At the r2SCAN+rVV10 level, CsTaSe₅ (space group C2) shows a formation energy of -0.79 eV per atom.
According to r²SCAN, CsPO₃ (space group P2₁) has a formation energy of -2.43 eV per atom. Measurements on CsPO3 (P21/c) find a formation enthalpy of -1241 kJ/mol, or -2.573 eV/atom (298.15 K, National Bureau of Standards evaluation).